PGaSO6 (space group P312) was studied in r²SCAN0, where its calculated band-gap energy equals 2.82 eV.
Within DSH, Tl2MgBaCl6 (space group R-3) is found to have a calculated band-gap energy of 6.62 eV.
Within DFT (PBEsol), K2NaIrH6 (space group Fm-3m) (-1.6% biaxial strain in the (110) plane) is found to have a calculated band-gap energy of 2.48 eV.
In2B3P4As (space group R3m) was studied in HSE06 hybrid DFT (remark: doubtful), where its calculated band-gap energy equals 0.26 eV.
Within HSE06 hybrid DFT, CdAg2GeSe3Te (space group Cm) (biaxially strained by +1.6% in the (010) plane) is found to have a calculated band-gap energy of 0.63 eV.
Within HSE06 hybrid DFT, InAl5P3Bi3 (space group P3m1) (in the InAl5P3Sb3 lattice) is found to have a calculated band-gap energy of 0.00 eV.
Within WC, Hf2ZrAl (space group P4/mmm) is found to have a calculated band-gap energy of 0.00 eV.
CdHgSe2 (space group I-42d) was studied in r2SCAN meta-GGA, where its calculated band-gap energy equals 0.18 eV.
GeSeTe (space group P21/m) was studied in optB88-vdW, where its calculated band-gap energy equals 0.00 eV.
Within r²SCAN+D3(BJ)+SOC, TaPt2S3Se3 (space group Cm) is found to have a calculated band-gap energy of 0.00 eV.
Pt2NiGa (space group P4/mmm) (+2.25% shear strain between [001] and [100]) was studied in HSE06 hybrid DFT, where its calculated band-gap energy equals 0.00 eV.
Within TASK, Sn2Ge4SeTe5 (space group P3m1) is found to have a calculated band-gap energy of 0.37 eV.
Within PBE0, YCrF6 (space group R-3) is found to have a calculated band-gap energy of 6.60 eV.
Within HSE06 hybrid DFT, SnInMg2Sr (space group I4mm) ([110], [001] shear strain component = +3.6%) is found to have a calculated band-gap energy of 0.00 eV.
Experimentally, unstrained Al2Pt (Fm-3m) has a band gap of 0 eV (a metal, no gap). Within DFT (PBEsol), Al2Pt (space group I4/mcm) (on the lattice of Al2Cu) is found to have a calculated band-gap energy of 0.00 eV.
PtAg2F6 (space group R-3) was studied in r²SCAN+SOC, where its calculated band-gap energy equals 2.66 eV.
Within HISS, L21 SnFe2Ti ([001], [110] shear strain component = +1.8%) is found to have a calculated band-gap energy of 2.07 eV.
Within DFT (PBEsol), AlNi4Sb (space group F-43m) (on the lattice of MgNi4Sb) is found to have a calculated band-gap energy of 0.00 eV.
Within vdW-DF-cx, BaGa2Te4 (space group Cccm) is found to have a calculated band-gap energy of 0.37 eV.
Within HSEsol, Zr2CaTeO8 (space group Cmmm) (biaxially strained by +3% in the (001) plane) is found to have a calculated band-gap energy of 3.74 eV.
In experiments on Mo0.5W0.5Se2 (monolayer, P63/mmc), the optical gap is 1.65 eV (monolayer, 12 K, photoluminescence). WMoSe4 (space group Cm) (at 6 GPa) was studied in HISS, where its calculated band-gap energy equals 1.14 eV.
AuRbS (space group Cmcm) (in the CsAuS lattice) was studied in r²SCAN0, where its calculated band-gap energy equals 3.76 eV.
Within DFT-LDA, WTaSiC3 (space group P3m1) is found to have a calculated band-gap energy of 0.00 eV.
Within DD-RSH-CAM, Cd2HfO4 (space group C2/m) (+2.25% biaxial strain in the (001) plane) is found to have a calculated band-gap energy of 4.28 eV.